DFT results

* SiB6 (space group Pm-3m): r2SCAN+rVV10 volume 10 Å³/atom [measured: volume 10.06 Å³/atom (diffraction)]
* EuIG (Eu$_{3}$Fe$_{5}$O$_{12}$): r2SCAN+rVV10 volume 12 Å³/atom [measured: volume 12.20 Å³/atom (diffraction)]
* NaMgF3 (space group Pnma): B3LYP elastic constant C33 126 GPa, elastic constant C44 40.8 GPa, elastic constant C66 44.8 GPa
* Cs$_{2}$CdGe$_{3}$S$_{8}$ (space group P2$_{1}$2$_{1}$2$_{1}$): AM05 lattice constant a 7.499 Å, lattice constant b 13.687 Å, lattice constant c 17.126 Å [measured: a = 7.419, b = 12.51, c = 17.084 Å (293 K, diffraction, on the paper's own axes)]
* CsSCN (space group Pnma): PBE+D3 volume 27 Å³/atom [measured: volume 26.31 Å³/atom (diffraction)]
* Sr$_{3}$Cu$_{2}$Sc$_{2}$O$_{5}$S$_{2}$ (space group I4/mmm): B3LYP volume 16 Å³/atom [measured: volume 15.42 Å³/atom (diffraction)]
* dwornikite (NiSO$_{4}$·H$_{2}$O): BEEF-vdW isotropic shear modulus 31.7 GPa, isotropic Young's modulus 80.6 GPa, isotropic Poisson's ratio 0.271, elastic constant C11 135 GPa, elastic constant C12 58.0 GPa, elastic constant C13 32.3 GPa
* ThSi2-type BaGe2 (space group I41/amd): DFT (LDA) formation energy -0.6 eV/atom